## rhombohedral TiVO3 [R-3]
HSE06 results
theoretical Eg (direct): 2.07 eV
ρ_calc: 4.69 g/cm^3
energy above the convex hull of competing phases: -21 meV atom⁻¹

## monoclinic HgCdSeS [Cc]
HSE06 results
theoretical Eg (direct): 0.89 eV
theoretical Eg^SOC: 0.83 eV

## rhombohedral CdGaSbTe [R3m]
HSE06 results
theoretical Eg (direct): 0.59 eV
ρ_calc: 5.61 g/cm^3
energy above the convex hull of competing phases: 45 meV atom⁻¹

## orthorhombic ordered Ga0.2Al0.8Sb [Imm2]
HSE06 results
theoretical Eg (direct): 1.85 eV
measured: Ga0.2Al0.8Sb (alloy, F-43m): band gap = 1.49 eV (300 K, cast ingot, p-type 8.6e17 to 2.8e18 cm-3, optical)

## chalcopyrite AgGaSe2 [I-42d]
HSE06 results
theoretical Eg (direct): 1.40 eV
measured: band gap = 1.83 eV

## orthorhombic Ba2PtH6 [Cmce]
HSE06 results
theoretical Eg (direct): 2.72 eV

## monoclinic MgVF5 [C2/c]
r2SCAN+U results
theoretical Eg (direct): 1.80 eV

## monoclinic CuV5O12 [C2]
HSE06 results
theoretical Eg (direct): 1.39 eV
ρ_calc: 3.49 g/cm^3
energy above the convex hull of competing phases: 34 meV atom⁻¹

## Sr3(AsO4)2 [R-3m]
HSE06 results
theoretical Eg (direct): 6.25 eV
ρ_calc: 4.93 g/cm^3
energy above the convex hull of competing phases: -131 meV atom⁻¹

## Mg2Ge3O8 [C2/m]
HSE06 results
theoretical Eg (direct): 5.60 eV

## RbSrCl3 [R-3]
HSE06 results
theoretical Eg (direct): 6.60 eV

## monoclinic GeMoO4 [C2/m]
r2SCAN0 results
theoretical Eg (direct): 2.87 eV
ρ_calc: 6.46 g/cm^3

## ZnMnSe2 [R3m]
HSE06 results
theoretical Eg (direct): 2.46 eV

## Magnéli phase V5O9
HSE06 results
theoretical Eg (direct): 0.82 eV
measured: band gap = 0.2 eV

## tetragonal InPS4 [I-4]
HSE06 results
theoretical Eg (direct): 3.68 eV
ρ_calc: 2.98 g/cm^3
energy above the convex hull of competing phases: -16 meV atom⁻¹
measured: band gap = 3.44 eV, density = 3.177 g/cm³ (tetragonal, calculated from X-ray cell)

## orthorhombic Ba3Ti2O7 [Fmm2]
HSE06 results
theoretical Eg (direct): 4.06 eV

## YAlO3 [Pnma]
HSE06 results
theoretical Eg (direct): 7.36 eV

## rhombohedral Bi2MgTe4 [R-3m]
HSE06 results
theoretical Eg (direct): 1.18 eV
theoretical Eg^SOC: 0.12 eV

## cubic PtAsP [P213]
HSE06 results
theoretical Eg (direct): 1.79 eV
theoretical Eg^SOC: 1.11 eV

## orthorhombic Sr4Ge3O10 [Cmce]
r2SCANh results
theoretical Eg (direct): 5.34 eV
ρ_calc: 5.608 g/cm^3
energy above the convex hull of competing phases: 85 meV atom⁻¹

## tetragonal MgHg2Cd2Te5 [I-4m2]
HSE06 results
theoretical Eg (direct): 1.05 eV

## orthorhombic Ag3AsSe4 [Pmn21]
HSE06 results
theoretical Eg (direct): 0.98 eV

## triclinic Ba3Br4Cl2 [P1]
HSE06 results
theoretical Eg (direct): 5.49 eV

## orthorhombic MgAlON [Pca21]
HSE06 results
theoretical Eg (direct): 4.33 eV

## KBiO2 [C2/c]
HSE06 results
theoretical Eg (direct): 2.72 eV
theoretical Eg^SOC: 2.69 eV

## orthorhombic BiInO4 [Cmmm]
HSE06 results
theoretical Eg (direct): 0.73 eV

## Cu2TcI6 [P21/c]
HSE06 results
theoretical Eg (direct): 1.55 eV

## Sr2CaP2 [Pnma]
LAK results
theoretical Eg (direct): 1.22 eV
theoretical Eg^SOC: 1.22 eV

## triclinic Na4VO4 [P-1]
HSE06 results
theoretical Eg (direct): 2.23 eV

## cubic AlCrF6 [Fm-3m]
HSE06 results
theoretical Eg (direct): 5.29 eV

## rhombohedral ordered Hg0.2Cd0.8Te [R3m]
HSE06+D3 results
theoretical Eg (direct): 1.13 eV
ρ_calc: 6.38 g/cm^3
energy above the convex hull of competing phases: 2 meV atom⁻¹
measured: Hg0.2Cd0.8Te (alloy, F-43m): band gap = 1.05 eV (300 K, optical transmission)

## tetragonal CsBrO4 [I41/amd]
HSE06 results
theoretical Eg (direct): 5.60 eV